Simulation summary

According to r²SCAN+rVV10, rhombohedral La2MnAlO6 (space group R-3) has a volume of 11.4 Å³/atom.

At the r²SCAN+D3(BJ) level, C12H12Br4CuN2 (space group P-1) shows a volume of 12.1 Å³/atom. Experimentally, it has a volume of 12.62 Å³/atom (120 K, diffraction).

At the PET-OMat-S (machine-learned potential) level, NiCuAl4 (space group P3m1) (-3% biaxial strain in the (10-10) plane) shows a volume of 13.8 Å³/atom.

According to MEAM (force field), rhombohedral Ag7Cu (space group R-3m) (biaxial ε_∥ = -2%, (0001) plane) has a volume of 16.0 Å³/atom.

At the r²SCAN+rVV10 level, MgLa2ZrO6 (space group R-3) shows a volume of 13.0 Å³/atom.

At the MS-B86bl level, trigonal ordered Sn1.5Si1.5Pb (space group P3m1) shows a volume of 30.9 Å³/atom.

According to HSE06 hybrid DFT, Sc2Nb2Fe2SiGe3 (space group Cm) (+1.5% biaxial strain in the (100) plane) has a volume of 16.0 Å³/atom.

At the PET-OMat-S (machine-learned potential) level, Pd5Ni4 (space group C2/m) shows a volume of 13.5 Å³/atom.

According to rVV10, C3H3BrN2O3 (space group P21/m) (at 4 GPa) has a volume of 9.9 Å³/atom.

At the HSE06+D3 level, triclinic C9H11ClN2O (space group P-1) (pressure: 2 GPa) shows a volume of 8.9 Å³/atom. Experiment gives C9H11ClN2O (P-1) at ambient pressure a volume of 10.41 Å³/atom (293 K, diffraction).

According to r2SCAN meta-GGA, rhombohedral Sc3Ru4Sb (space group R-3m) has a volume of 16.3 Å³/atom.

According to MACE-MPA-0 (machine-learned potential), tetragonal Au2MnSiSe4 (space group I-42m) has a volume of 24.8 Å³/atom.

According to r2SCAN meta-GGA, cubic BaSbO3 (space group Pm-3m) (pressure: 2 GPa) has a volume of 15.0 Å³/atom.

According to r2SCAN meta-GGA, tetragonal Sr2TiO3F2 (space group P4/nmm) has a volume of 14.1 Å³/atom.

According to HSE06 hybrid DFT, SrScAg2Ga2 (space group P-3m1) (+2.25% uniaxial strain along [0001]) has a volume of 22.9 Å³/atom.

At the DFT (PBEsol) level, tetragonal Ti2Cu3 (space group I4/mmm) shows a volume of 13.4 Å³/atom. In experiments on it, the volume is 13.77 Å³/atom (diffraction).